Simulation summary

Calculations on Na2CuO2 (Immm) with RPBE (remark: doubtful) yield a volume per atom of 14.2 Å3/atom.
Calculations on rock-salt ScN (Fm-3m, no. 225) with PET-OMat-S (machine-learned potential) yield a volume per atom of 11.5 Å3/atom. When ScN (Fm-3m) is measured, the volume is 11.39 Å³/atom (diffraction).
Calculations on Ge₅C₃ (P-43m, no. 215) with SCAN yield a volume per atom of 14.5 Å3/atom.
Calculations on SrTe₂ (Pa-3, no. 205) with PBE yield a volume per atom of 41.6 Å3/atom.
Calculations on FeCo8Se4S4 (I4/mmm) with PET-OMat-S (machine-learned potential) yield a volume per atom of 15.1 Å3/atom.
With PET-OMat-S (machine-learned potential), we obtain for VMoAs₂ (P-3m1, no. 164) a volume per atom of 15.8 Å3/atom.
With PET-OMat-S (machine-learned potential), we obtain for LiSr2Ca2GaAs4 (Cm) a volume per atom of 26.5 Å3/atom.
Calculations on CdHgMgZnSe₄ (Aem2, no. 39) with PBE yield a volume per atom of 27.6 Å3/atom.
Calculations on Al₃In₂BN₆ (P1, no. 1) with PET-OMat-S (machine-learned potential) yield a volume per atom of 11.1 Å3/atom.
Calculations on In₃N₂As (Imm2, no. 44) with PBEsol yield a volume per atom of 18.8 Å3/atom.
Calculations on Zn₃CdS₃Se (Amm2, no. 38) with PBE yield a volume per atom of 22.4 Å3/atom.
With r²SCAN+D3(BJ), we obtain for InSe (P-1) a volume per atom of 26.8 Å3/atom.
Calculations on YInN2 (P4/mmm) with PBE yield a volume per atom of 14.0 Å3/atom.
With PBE, we obtain for Sn₄P₃ (R-3m, no. 166) a volume per atom of 23.9 Å3/atom.
Calculations on GaScIn₂O₆ (R3, no. 146) with PBEsol yield a volume per atom of 11.7 Å3/atom.
Calculations on TaWO₄ (Pmmm, no. 47) with PBEsol yield a volume per atom of 11.4 Å3/atom.